Calculated properties

Crystal & Symmetry & Case & Functional & Remark & Result & experiment \\
\hline
Y2Ni4AlGe3 & #115 & -1.5% uniaxial strain parallel to [100] & SevenNet-0 (machine-learned potential) & - & energy relative to the unstrained structure 0.817 meV per atom; uniaxial stress σ (positive in tension) -1.073 GPa & - \\
2H-WS2 & - & - & GFN1-xTB (tight binding) & doubtful: it relaxed to a cell whose proportions differ from the given one's by over 8% & direction-averaged hole mass mh (harmonic mean) 0.640 m_e & WS2 (single layer, P63/mmc): hole mass 0.4 m_e (monolayer, film, 110 K, ARPES) \\
CuAlF6 & #147 & -2.4% (0001) biaxial strain & SCAN+rVV10 & - & largest single-site spin moment (m_max) 1.131 Bohr magnetons & - \\
R-phase BiFeO3 & - & applied [1-100]–[0001] shear of +6.75% & DFT (r2SCAN) & - & magnetic moment per atom 0.00 μB/atom & BiFeO3 (perovskite): saturation moment per atom 0.01 μB (in a saturating field, 5 K, weak ferromagnetism of canted antiferromagnet, epitaxial film, SQUID magnetometry) \\